Calculated properties

B8AsP (R3m) was studied in r2SCAN+rVV10, where its mean atomic volume equals 10 Å3/atom.
Cs2Zn3SnTe6 (C2/c) was studied in r2SCAN+rVV10, where its mean atomic volume equals 36 Å3/atom.
CoNi3Be5 (I4mm) was studied in DFT (r2SCAN), where its mean atomic volume equals 9 Å3/atom.
Nb15Si4N21 (P3m1) was studied in DFT (r2SCAN), where its mean atomic volume equals 11 Å3/atom.
LiLuFeH6 (F-43m) was studied in DFT (r2SCAN), where its mean atomic volume equals 8 Å3/atom.
Lu3YO6 (Ia-3) was studied in hybrid DFT (HSE06), where its mean atomic volume equals 14 Å3/atom.
Cr2SiO5 (P-1) was studied in DFT (r2SCAN), where its mean atomic volume equals 10 Å3/atom.
Within r2SCAN+rVV10, Tb2MnO4(PO4) (I-4m2) is found to have a mean atomic volume of 13 Å3/atom.
Within DFT (r2SCAN), Sc2GeSb (Cmcm) is found to have a mean atomic volume of 22 Å3/atom.
Within DFT (r2SCAN), spinel MnSc2S4 is found to have a mean atomic volume of 21 Å3/atom. In experiments on it, the volume is 21.30 Å³/atom (diffraction).
Within DFT (r2SCAN), Li4C4Bi (P-3m1) is found to have a mean atomic volume of 14 Å3/atom.
Li14Mg4Cd2ZnSi7Te28 (I-4) was studied in DFT (r2SCAN), where its mean atomic volume equals 31 Å3/atom.
Within r2SCAN+rVV10, Nb2SiTe4 (P2_1/c) is found to have a mean atomic volume of 26 Å3/atom.
Within HSEsol, KScSnS4 (C2/m) is found to have a mean atomic volume of 26 Å3/atom.
Within hybrid DFT (HSE06), thulium orthoborate (R-3c) is found to have a mean atomic volume of 11 Å3/atom. Experiment gives TmBO3 (P63/mcm) a volume of 10.88 Å³/atom (diffraction).
Within DFT (PBEsol), rock-salt tin monophosphide (Fm-3m) is found to have a mean atomic volume of 21 Å3/atom.